Computed values

When a (110) slab of CrRh8 in I4/mmm (11.3 Å film) is calculated with rev-vdW-DF2 (remark: doubtful: it includes the strain energy of another functional's geometry), the surface energy is 2.7 J/m².
We ran r²SCAN on Sn substituting for In (site 1 of 5) in In5AlN4As2 in P3m1 (1 in 15) and found that its lattice constant a is 3.686 Å, its lattice constant c is 18.77 Å, its mean distance from the doped site to its nearest neighbour is 2.124 Å and its change in volume per atom is 0.524 %.
We ran HSE on a cobalt substitutional on iron (Co_Fe) (next to 1 B, 4 Fe, 1 Nb and 4 Ta) in TaNbFe2B2 in Amm2 (1 in 10) and found that its density of states within about 0.4 eV of the Fermi level is 0.244 states/eV per atom, its spin polarisation near the Fermi level is -15.14 %, its net spin moment of the cell is 22.52 μB and its largest spin moment on one atom is 3.042 μB.
When the (110) surface of NiMoO4 in Cmcm (4.7 Å film) is calculated with GGA-PBEsol, the magnetic moment is 0.3 μB per atom.
When a (101) slab of Ni2AuSn in I4/mmm (8.8 Å film) is calculated with GGA-PBEsol, the surface energy is 1.2 J/m².
When a tungsten substitutional on aluminum (W_Al) in TaCo2Al in Fm-3m (1 in 8) is calculated with PET-OMat-S (machine-learned potential), the substitution energy is 2.9 eV.
When a (10-10) slab of Hf3AuCu2Zn3 in P-62m (6.0 Å film) is calculated with LDA (remark: doubtful: it includes the strain energy of another functional's geometry), the surface energy is 2.5 J/m².
We ran PET-OMat-S (machine-learned potential) on S substituting for N (site 3 of 6) in ZrTiN2 in P4mm (1 in 24) and found that its substitution energy is 3.1 eV.
When Tl2Fe3S4 in Ibam is calculated with GGA-PBEsol, the lattice constant a is 5.091 Å, the lattice constant b is 10.37 Å and the lattice constant c is 12.52 Å. When it is measured, a = 5.397, b = 10.587, c = 13.313 Å (diffraction, on the paper's own axes).
When a (010) slab of Ti3Mo5 in C2/m (11.2 Å film) is calculated with HSE (remark: doubtful: it includes the strain energy of another functional's geometry), the surface energy is 2.6 J/m².
We ran HSE on a free-standing 2D crystal of silicon sesquitelluride in P-31m (3 layers) and found that its calculated band gap is 0.0 eV. Measurements on bulk Si2Te3 (P-31c) find a band gap of 2.2 eV.
When a silver substitutional on lead (Ag_Pb) (site 2 of 3) in Pb3CdSnTe5 in Cm (1 in 9) is calculated with r²SCAN, the substitution energy is 1.3 eV.